DFT results

[PBEsol] intermetallic LaNiAl in P-62m: calculated bandgap = 0.00 eV [lab value: LaNiAl (phase not stated): band gap = 0 eV (a metal, no gap)]
[r2SCAN] intermetallic Hf2NbMo3 in R-3m, +1% biaxial strain in the (0001) plane: lattice parameter a = 5.404 Å, cell parameter along the c axis = 13.21 Å, mass per unit volume = 11.00 g cm⁻³, mean NN distance = 2.853 Å, distance from niobium to the closest atom in its first coordination shell = 2.698 Å, largest Nb–ligand distance in the first coordination shell = 2.698 Å
[PBEsol] intermetallic Co4Pd5PtNi2 in P1, P1 order with 40% unlike pairs: density of electronic states g(E) within roughly 0.4 eV on either side of the Fermi level = 1.175 states/eV per atom, spin polarization P close to the Fermi level = -63.25 %, largest atomic spin magnetic moment = 1.964 Bohr magnetons
[TM] NbWRu2Co2 in Imm2 (remark: doubtful: it includes the strain energy of another functional's geometry): E_f = 0.05 eV per atom
[PBEsol+SOC] intermetallic VPt in Pm-3m, on the lattice of TiPt: calculated bandgap = 0.00 eV
[TM] MnO4 (manganese oxide) in P2/m, spins ferromagnetic: calculated bandgap = 0.00 eV
[AM05] Mg3CoO4 in Cmmm: largest atomic spin magnetic moment = 2.529 Bohr magnetons
[PBEsol] Zr3Ni2Si3Ge in Cm: calculated bandgap = 0.00 eV
[r2SCAN] InGa3Al4N8 (indium gallium aluminum nitride) in R3m: average volume per atom = 11.4 Å³/atom
[HSE06] lead metastannate in R-3, at 6 GPa (remark: doubtful: it includes the strain energy of another functional's geometry): relative enthalpy ΔH vs. the Fd-3m polymorph = -137.3 meV/atom
[PBEsol+D3] BiInOS2 in P4/nmm (remark: doubtful: it includes the strain energy of another functional's geometry): E_f = -0.90 eV per atom
[r2SCAN] TiNbNi2Zn2 in P-3m1, -1.5% biaxial strain in the (0001) plane: lattice parameter a = 4.190 Å, cell parameter along the c axis = 5.183 Å, mass per unit volume = 8.196 g cm⁻³, mean NN distance = 2.477 Å, distance from zinc to the closest atom in its first coordination shell = 2.420 Å, largest Zn–ligand distance in the first coordination shell = 2.766 Å
[r2SCAN] ZrTaN2 (zirconium tantalum nitride) in Pmma, on the lattice of TaNbN2: mean NN distance = 2.204 Å, average distance from the Zr site to its 6 nearest neighbors = 2.209 Å
[SevenNet-l3i5 (machine-learned potential)] YSc5AlN7 (yttrium scandium aluminum nitride) in R3m: elastic modulus C44 = 113.9 GPa, νH = 0.255, longitudinal sound velocity vl (polycrystalline) = 8.622 km s⁻¹, transverse elastic wave velocity in the polycrystal = 4.942 km s⁻¹, θD from the mean sound velocity = 723.1 K
[PBEsol] Br1 Fe1 La1 Nb2 O7 in P4/mmm: average volume per atom = 14.8 Å³/atom
[r2SCAN] tristrontium diarsenide in Immm: longitudinal sound velocity vl (polycrystalline) = 3.589 km s⁻¹, transverse elastic wave velocity in the polycrystal = 1.885 km s⁻¹, θD from the mean sound velocity = 182.9 K
[r2SCAN] wurtzite tin monocarbide: E_f = 0.69 eV per atom
[r2SCAN] intermetallic La3Cu in Pnma, -0.75% biaxial strain in the (001) plane: average volume per atom = 31.3 Å³/atom
[PBEsol] titania in P63/mmc, at 2 GPa: softest optical mode frequency at q = 0 (negative if unstable) = -66.10 1/cm, average high-frequency dielectric constant = 3.193, isotropically averaged refractive index n(λ → ∞) = 1.787, Δn (ne − no) = 0.008 [lab value: TiO2 (anatase, I41/amd) at ambient pressure: refractive index = 2.55 (powder); TiO2 (rutile, P42/mnm) at ambient pressure: electronic permittivity = 7.3 (square of refractive index), size of the birefringence = 0.28 (single crystal, synthetic)]
[r2SCAN+SOC] tetrataenite (NiFe), +4.5% shear strain between [001] and [110]: density of electronic states g(E) within roughly 0.2 eV on either side of the Fermi level = 0.566 states/eV per atom, largest atomic spin magnetic moment = 2.854 Bohr magnetons, maximum absolute site-resolved orbital moment m_orb = 0.041 Bohr magnetons [lab value: unstrained Fe0.5Ni0.5 (alloy, Fm-3m): ordered moment = 2.54 μB (single crystal, for Fe, 300 K, disordered, neutron scattering)]
[HSE03+SOC] intermetallic PtAgCu2Al6 in P3m1: calculated bandgap = 0.00 eV
[HSE06] C5 Si3 Ta1 Ti1 in P3m1: calculated bandgap = 0.00 eV
[MACE-MPA-0 (machine-learned potential)] ScBiGa2O6 (scandium bismuth gallium oxide) in P-3 (remark: without LO-TO splitting): highest optical phonon frequency at Γ = 653 1/cm
[rSCAN] elpasolite cesium sodium scandium chloride, -1% biaxial strain in the (001) plane (remark: doubtful: the result may have an error that comes from the set-up or the analysis): CBM effective mass = 2.78 mₑ
[rVV10] C23H25NO4 in P-1 (remark: doubtful: the cell isn't fully relaxed): average volume per atom = 9.2 Å³/atom [lab value: volume = 9.66 Å³/atom (173 K, diffraction)]
[r2SCAN] Lu1 S2 Sc5 Se3 Si1 in Cm: mass per unit volume = 5.042 g cm⁻³, mean NN distance = 2.655 Å, lattice parameter a = 6.616 Å, unit-cell parameter b = 11.46 Å, cell parameter along the c axis = 6.709 Å, cell angle beta (conventional cell) = 109.3 deg
[r2SCAN] Cu4 Ge1 Te5 in R-3m: elastic modulus C44 = 39.27 GPa, νH = 0.311, longitudinal sound velocity vl (polycrystalline) = 3.909 km s⁻¹, transverse elastic wave velocity in the polycrystal = 2.046 km s⁻¹, θD from the mean sound velocity = 245.4 K
[TPSS] intermetallic Mg6ZnAl in P4/mmm: calculated bandgap = 0.00 eV
[optB88-vdW] SrMn2Te3 (strontium manganese telluride) in P-3m1 (remark: not the ground state): magnetization M = 1.64 μ_B/atom
[HSE06] In5GaAlP7 (indium gallium aluminum phosphide) in R3m (remark: doubtful: it includes the strain energy of another functional's geometry): E_f = -0.38 eV per atom
[HSE12] Ba1 K2 Mn1 O8 V2 in P-3m1, +2% biaxial strain in the (11-20) plane: calculated bandgap = 4.52 eV
[MEAM (force field)] intermetallic Cr3Fe in Cmcm, -1.6% biaxial strain in the (001) plane: average volume per atom = 11.7 Å³/atom